Simulation summary

With r²SCAN+U, we obtain for CoAuO$_2$ [#194] a volume of 11 Å³/atom.
Calculations on ZrOs2Si2 [Pbca] with DFT (r2SCAN) yield a volume of 15 Å³/atom.
Experimentally, Li2O (Fm-3m) has a volume of 8.18 Å³/atom (diffraction). Calculations on anticotunnite Li$_2$O with DFT (r2SCAN) yield a volume of 8 Å³/atom.
With r²SCAN+rVV10, we obtain for YBi$_2$Cu$_2$O$_4$ [#139] a volume of 16 Å³/atom.